DFT results

Formula, Symmetry, Theory, Bulk modulus K [GPa], expt.
ordered Zr₀.₇₅Ti₀.₂₅N, "R3̄m, No. 166", r2SCAN+rVV10, 271, -
Ca₆AuIn₂, "P4₂/mnm, No. 136", r²SCAN, 31, -
CuSn₄S₈, "F4̄3m, No. 216", r2SCAN+rVV10, 62, -
AuZnAl, "F4̄3m, No. 216", r²SCAN, 106, -
VMn2B4, Immm, r²SCAN, 256, -
SrIn, "Fdd2, No. 43", r2SCAN+rVV10, 31, -
Sc₅As₄Te, "Immm, No. 71", LDA, 94, -
PbHf₂O₅, "Cmmm, No. 65", r²SCAN, 185, -
ZnSnBiSb, R3m, r2SCAN+rVV10, 45, -
BaMo₃Te₃, "P6₃/m, No. 176", r²SCAN, 51, -
Sr₃WO₆, "P2₁/c, No. 14", r2SCAN+rVV10, 121, -
orthorhombic LaGaO3, Pnma, r2SCAN+rVV10, 185, bulk modulus 165 GPa (second-order Birch-Murnaghan fit to published V-P data)
SnAs₃, "R3̄m, No. 166", r²SCAN, 43, -
Gd₃Y₅O₁₂, "P1, No. 1", r²SCAN, 146, -
Tb₃GaTe₂, "C2/m, No. 12", r2SCAN+rVV10, 62, -
LiNd₂RuO₆, "P2₁/c, No. 14", r²SCAN, 122, -
SrCaHf₇O₁₆, "R3, No. 146", r²SCAN, 196, -
ilmenite NiTiO₃, "R3̄, No. 148", r2SCAN+U, 201, -
UCo₂, "Fd3̄m, No. 227", PBEsol, 222, bulk modulus 157.5 GPa
Li₃Mn₃Ti₂O₁₀, "C2/m, No. 12", r2SCAN+U, 84, -
CuHg₂InS₄, "Pmn2₁, No. 31", r²SCAN, 64, -
sillenite-type Bi₁₂GaO₂₀, -, r2SCAN+rVV10, 70, -
Co2Si, Amm2, r²SCAN, 224, -
Sr₇Mg₁₆CdO₂₄, "Fmm2, No. 42", r²SCAN, 121, -
CdIn₂GeN₄, "Pmn2₁, No. 31", r2SCAN+rVV10, 154, -
K5GeAs3, Pnma, r²SCAN, 18, -
Cu(BF₄)F, "C2/c, No. 15", r²SCAN, 24, -
PrMg₆Si₂, "P4/mmm, No. 123", r²SCAN, 55, -
Sr₃Pd₇B₂, "R3̄m, No. 166", r²SCAN, 99, -
SrAu₅In, "I4̄m2, No. 119", r²SCAN, 98, -
Ag₂SiS₃, "P2₁/c, No. 14", r²SCAN, 42, -
Zr3NiGa3, C2/m, r²SCAN, 131, -